In2AlP2As [P3m1], (11-20) surface, 8.3 Å film by PBEsol => valence band maximum below the vacuum level 5.34 eV
AlAsN2O [Cc, #9], (0 1 0) surface plane, film thickness 8.7 Å by r²SCAN+D3(BJ)-ATM => valence band maximum below the vacuum level 6.62 eV
tetragonal HfO2, (1 0 0) surface plane, film thickness 10.8 Å by PBEsol => valence band maximum below the vacuum level 5.95 eV
wurtzite MgTe [P6_3mc, #186], (11-20) surface plane, film thickness 20.5 Å by r²SCAN => valence band maximum below the vacuum level 6.20 eV
3R-MoS2 [R3m], sheet, 3 layers by r²SCAN+rVV10 (remark: doubtful) => valence band maximum below the vacuum level 5.52 eV [experimental value: MoS2 (2H monolayer, P63/mmc): ionisation energy 6.02 eV (monolayer, UPS)]
sodium ytterbium sulfide NaYbS2 [R-3m, #166], (11-20) surface plane, film thickness 7.7 Å by PBEsol (remark: 4f levels left out) => valence band maximum below the vacuum level 5.11 eV
marcasite-type OsP2 [Pnnm], (010) surface, 17.7 Å film by HSE06 => valence band maximum below the vacuum level 5.99 eV
PdSeS [Pca2_1, #29], (0 1 0) surface plane, film thickness 11.4 Å by HSE06 (remark: doubtful: the step to a band edge, which was taken from another method's bands, may not hold here) => valence band maximum below the vacuum level 5.52 eV
ScBiSSeTe, two-dimensional (2D) nanosheet by PBEsol (remark: doubtful) => valence band maximum below the vacuum level 5.51 eV
ordered InP0.8As0.2 [I-4m2, #119], (1 0 0) surface plane, film thickness 8.5 Å by r²SCAN => valence band maximum below the vacuum level 5.37 eV
ScTeCl, two-dimensional (2D) nanosheet, +1% in-plane biaxial strain by PBE (remark: doubtful) => valence band maximum below the vacuum level 4.79 eV
Sb2SSeTe [R3m, #160], two-dimensional (2D) nanosheet, number of layers: 1 by PBE+D3(BJ) (remark: doubtful) => valence band maximum below the vacuum level 5.83 eV
ordered In0.5Ga0.5Sb [P3m1, #156], (11-20) surface plane, film thickness 4.5 Å by vdW-DF-cx => valence band maximum below the vacuum level 4.98 eV
titanium oxide TiO2, slab model of the (110) surface, ~10 Å thick by PBEsol => valence band maximum below the vacuum level 7.42 eV
ordered In0.8Al0.2P [R3m, #160], (11-20) surface plane, film thickness 6.1 Å by PBEsol => valence band maximum below the vacuum level 5.33 eV
ordered Si0.5Ge0.5O2 [P2_1, #4], (1 0 0) surface plane, film thickness 4.4 Å by PBEsol => valence band maximum below the vacuum level 8.37 eV